Calculated properties

1. ScAlN2 (P3m1), (11-20) surface, 5.0 Å film: PBEsol theoretical VBM–CBM gap 1.76 eV
2. Ru2RhCo2 (R3m), (11-20) facet, 6.5 Å film: PET-OMat-S (machine-learned potential) surface energy σ 2.45 J m⁻²
3. GeSi3C3Sn (P3m1), neutral Cu interstitial (Cu_{i}), 32-atom cell: PBEsol D(E) averaged from about 0.4 eV below to about 0.4 eV above EF 0.152 states/eV per atom
4. W2MoTaN4 (P3m1), (11-20) facet, 5.8 Å film: r²SCAN D(E) averaged from about 0.2 eV below to about 0.2 eV above EF 0.503 states/eV per atom
5. Mn3Sn (P63/mmc), (0001) facet, 4.2 Å film: CHGNet 0.3.0 (machine-learned potential) surface energy σ 1.16 J m⁻²
6. SnGeO4 (Cmmm), neutral O self-interstitial (O_{i}), 24-atom cell, from the pure elements: PBEsol+D3(BJ) (remark: doubtful: it includes the strain energy of another functional's geometry) defect formation enthalpy ΔHf 1.51 eV
7. In5GaTe3Se3 (Cm), freestanding sheet, 1 layer: PBE0@PBE theoretical VBM–CBM gap 2.84 eV
8. cubic BaSnO3 (Pm-3m): revPBE incompressibility 118 GPa [lab value: bulk modulus 176 GPa (cubic perovskite, powder, 300 K, high-pressure synchrotron x-ray diffraction)]
9. GaNbO4 (C2/m), (110) facet, 10.8 Å film: r²SCAN ionization energy 7.49 eV
10. TiRuNiAl (P4mm), (110) surface, 6.4 Å film: LDA D(E) averaged from about 0.2 eV below to about 0.2 eV above EF 0.490 states/eV per atom
11. MgAg2 (Immm), (001) facet, 13.3 Å film: LDA D(E) averaged from about 0.2 eV below to about 0.2 eV above EF 0.291 states/eV per atom
12. BaSrZrTiO6 (I-4): PBEsol highest phonon frequency at q = 0 for the cell used in the calculation 793.9 1/cm